Simulation summary

PBEsol predicts that Co2NiSi6 (I4/mmm, #139) has a cell volume per atom of 12.6 Å^3/atom. PBEsol gives InAlNSb (P3m1, #156) a formation energy from the elements of 0.01 eV/atom. LDA gives the (111) surface of Au (Fm-3m) (16.8 Å film) (remark: doubtful: it includes the strain energy of another functional's geometry) a surface energy γ of 1.24 J m-2. Experimentally, Au (fcc, Fm-3m) has a mean surface energy of 1.4 J/m². AM05 predicts that ordered Mg0.25Cd0.75O (Cmc21, #36) has a me* of 0.14 m0. PBEsol predicts that YCuAs2(1 0 0) (P4/nmm, #129) (5.8 Å film) has a density of electronic states g(E) within roughly 0.2 eV on either side of the Fermi level of 0.492 states/eV per atom. PBEsol gives nitrogen substituting for oxygen (site 2 of 6) in MgZn5O6 (P3m1, #156) (1 in 18) (remark: doubtful) a total spin magnetic moment of the cell of 0.362 Bohr magnetons and a highest spin magnetic moment among all atomic sites of 0.104 Bohr magnetons. PBEsol predicts that La2Ni2In(1 0 0) (P4/mbm, #127) (3.8 Å film) (remark: doubtful) has a density of electronic states g(E) within roughly 0.2 eV on either side of the Fermi level of 0.748 states/eV per atom. PBE gives ordered Si0.5Ge1.5N2O (P1, #1) a total (electronic + ionic) dielectric constant of 7.4. HSE06@PBE predicts that a 2D sheet of ordered SnS1.5Se0.5 (Pmc21, #26) (1 layer) (remark: doubtful) has an E_vac − E_CBM of 4.95 eV. PBEsol gives the (10-10) surface plane of TiSe (titanium monoselenide) (P63/mmc, #194) (5.8 Å film) a mean nearest-neighbour distance of 2.530 Å, a z_max − z_min of the slab's atomic positions of 4.879 Å and a shortest interatomic distance of 2.516 Å. r²SCAN predicts that a 2D sheet of ordered Zr0.5Ti0.5SeTe (Pm, #6) (2 layers) has a work function of 5.11 eV. r²SCAN gives K2AgVS4 (Fddd, #70) a calculated bandgap of 1.55 eV. r²SCAN predicts that a 2D sheet of ordered InSe0.5S0.5 (R3m, #160) (2 layers) (remark: doubtful) has a VBM depth below vacuum of 6.00 eV. MACE-MPA-0+D3(BJ) (machine-learned potential) gives orthorhombic perovskite strontium stannate(1 0 0) (Pnma, #62) (8.7 Å film) a surface energy γ of 1.45 J m-2. PBE+D3(BJ) predicts that a 2D sheet of ordered W0.5Mo0.5Se2 (C2/m, #12) (2 layers) has a cleavage energy Ecl of 0.59 J m-2. PBE+D3(BJ) predicts that a 2D sheet of ordered InSe0.625S0.375 (Cm, #8) (1 layer) has a VBM depth below vacuum of 6.10 eV. optB88-vdW predicts that a sheet of 1T-HfS2 (P-3m1) (1 layer) has a calculated direct band gap of 2.050 eV. PBEsol gives In2Sc3AlN6 (Cm) a mass density of 4.819 g/cc, a mean nearest-neighbour distance of 2.035 Å, a cell length a of 11.88 Å, a b lattice parameter of 3.503 Å, a lattice parameter c of 7.969 Å and a conventional unit-cell parameter β of 98.67 °. PBEsol gives a 2D sheet of ZrTiSeO5 a calculated bandgap of 0.67 eV. SevenNet-l3i5 (machine-learned potential) predicts that TeSe3 (Im-3m) has an alloy formation energy referenced to the Pm-3m phases of tellurium and selenium of -13.28 meV/atom. PBEsol predicts that titanium substituting for molybdenum in β-molybdenum digermanide (under +1% of biaxial strain in the (001) plane, 1 in 9) has a substitution energy of -0.51 eV. HSE06 gives the (001) surface of rock-salt CsBr (Fm-3m) (7.2 Å film) a calculated direct band gap of 5.311 eV. Experiment gives bulk CsBr (Pm-3m) a band gap of 7.3 eV. rev-vdW-DF2 gives SnGeSb4Te8 (R-3m) a cell length a of 4.326 Å and a lattice parameter c of 82.57 Å. PBEsol predicts that Ruddlesden-Popper barium orthostannate (I4/mmm, #139) has a calculated bandgap of 2.68 eV. PET-OMat-S+D3(BJ) (machine-learned potential) predicts that a 2D sheet of Cd2AsBr (R3m, #160) (4 layers) has a cleavage energy Ecl of 0.29 J m-2. PBE gives scheelite zirconium germanate(0 0 1) (10.5 Å film) (remark: doubtful: it includes the strain energy of another functional's geometry) a surface energy γ of 0.81 J m-2. LDA predicts that Cu3TaS2Te2 (Cmm2) has a formation energy from the elements of -0.45 eV/atom. r2SCAN+D3(BJ) predicts that a sheet of WMoSSe3 (Pmn21) (2 layers) has a direction-averaged hole mass mh (harmonic mean) of 1.287 m0. r2SCAN+rVV10 gives ordered MoS0.5Se1.5 (Cm, #8) a direction-averaged hole mass mh (harmonic mean) of 0.799 m0. PBE predicts that ordered Hf0.25Zr0.75O2 (Pmm2, #25) has a calculated widest DOS gap near the Fermi level EF of 4.126 eV and a calculated HOMO-LUMO gap of 4.126 eV. HSE06@PBE gives the (0 1 0) surface plane of HfSiO4 (hafnium orthosilicate) (Cmmm, #65) (6.5 Å film) an E_vac − E_CBM of 4.63 eV. MACE-MPA-0+D3(BJ) (machine-learned potential) predicts that alpha-quartz GeO2 (P3221) has a cell volume per atom of 13.8 Å^3/atom. Experiment gives it a volume of 13.53 Å³/atom (diffraction).